formula & space group & system & theory & remark & result & experiment \\
\hline
Ba$_3$Ca$_2$SnS$_6$ & C2 & - & PBEsol & - & Debye temperature from elastic constants 280.8 K & - \\
KZnAs & P$\bar{6}$m2 & - & PBEsol & - & cell volume per atom 25.8 Å³ per atom & KZnAs (P63/mmc): volume 26.43 Å³/atom (diffraction) \\
LiSnP & P6$_3$mc & - & r²SCAN & - & E$_f$ -0.12 eV/atom & - \\
TiCoAg & I4mm & - & PET-OMat-S (machine-learned potential) & - & lowest q = 0 optical phonon frequency ν$_{opt}$ (minus sign if imaginary) 134.9 cm⁻¹ & - \\
ordered Sn$_{0.375}$Si$_{0.125}$Ge$_{0.5}$ & Amm2 & - & PET-MAD-S 1.6 (machine-learned potential) & metallic, and in good metals electrons carry most of the heat; the lattice part leaves out scattering by electrons, so may be too high & directionally averaged lattice thermal conductivity κ$_L$ at room temperature 18.36 W/(m K); average κ$_L$ at room temperature (isotopically pure) 19.74 W/(m K) & - \\
ZnIn2SnO6 & R-3 & - & HSE06 & - & computed E$_g$^dir 2.829 eV & - \\
PdRuF$_6$ & R$\bar{3}$ & - & SevenNet-0 (machine-learned potential) & without LO-TO splitting & highest optical phonon frequency at Γ 500 cm⁻¹ & - \\
YCo$_2$NiB & P4/mmm & - & HSE06 & - & computed bandgap 0.00 eV & - \\
SnGe$_2$SiS$_8$ & P$\bar{4}$ & - & PBEsol & - & lowest q = 0 optical phonon frequency ν$_{opt}$ (minus sign if imaginary) 57.97 cm⁻¹; direction-averaged optical dielectric constant 5.987; n$_∞$ (orientational average) 2.447; birefringence (n$_e$ − n$_o$) 0.080 & - \\
Sb$_2$Ga$_2$PAs$_3$ & Pmm2 & - & PBEsol & - & lowest q = 0 optical phonon frequency ν$_{opt}$ (minus sign if imaginary) -68.90 cm⁻¹ & - \\
VCo$_3$Zn$_2$ & P4/mmm & - & r²SCAN & - & cell volume per atom 11.4 Å³ per atom & - \\
HfMoGe & Pnma & +1.5% biaxial strain in the (100) plane & PBEsol & - & N(E) within ~0.4 eV of E$_F$ 0.477 states/eV per atom; energy difference ΔE with respect to the unstrained lattice 7.346 meV atom⁻¹; average in-plane stress (σ$_{xx}$ + σ$_{yy}$)/2 (tensile > 0) 4.604 GPa & - \\
Hf4Au4InGa3 & P-43m & at 1 GPa & PET-OMAD-S (machine-learned potential) & without LO-TO splitting & highest optical phonon frequency at Γ 198 cm⁻¹ & - \\
CeCuSi & P6$_3$/mmc & - & HSE06 & - & magnetization M 0.34 μ_B/atom & saturation moment per atom 0.4 μB (powder, 4.2 K, magnetization to 35 T extrapolated to zero field) \\
CsBaCO$_3$F & P$\bar{6}$m2 & - & SevenNet-l3i5 (machine-learned potential) & - & E$_f$ -2.43 eV/atom & - \\
L12 CrPd3 & Pm-3m & - & PBEsol & not the ground state & cell volume per atom 14.1 Å³ per atom & - \\
rhombohedral BiFeO3 & R3c & -3% biaxial strain in the (0001) plane & LDA+U & - & largest atomic spin magnetic moment 4.082 Bohr magnetons & unstrained BiFeO3 (rhombohedrally distorted perovskite, R3c): ordered moment 4.11 μB (single crystal, for Fe) \\
Pd2AuZn3 & P4/mmm & - & optB88-vdW & - & cell volume per atom 14.8 Å³ per atom & - \\
Hf5TiS6 & P-62m & - & PBEsol+DMFT & - & largest screened d-shell local moment in the paramagnetic phase 0.028 Bohr magnetons; largest instantaneous d-shell magnetic moment 1.577 Bohr magnetons; quasiparticle mass enhancement factor m*/m$_b$ 1.044 & - \\
SnO & Pmn2$_1$ & +3.6% shear strain between [100] and [001] & DD-RSH-CAM & - & computed E$_g$^dir 3.034 eV & unstrained SnO (P4/nmm): smallest direct gap 2.27 eV \\
CaRhO$_6$Br & P312 & - & rMGGAC & - & effective mass of electrons 1.48 m_e & - \\
Li$_2$NiO$_2$ & P$\bar{3}$m1 & - & CHGNet 0.3.0 (machine-learned potential) & without LO-TO splitting & highest optical phonon frequency at Γ 486 cm⁻¹ & - \\
MgPb$_2$S$_2$Se & I4/mmm & - & r²SCAN & - & effective mass of electrons 0.28 m_e & - \\
MgLa$_2$GeO$_6$ & R$\bar{3}$ & - & GW (G₀W₀@HSE06) & - & computed bandgap 6.87 eV & - \\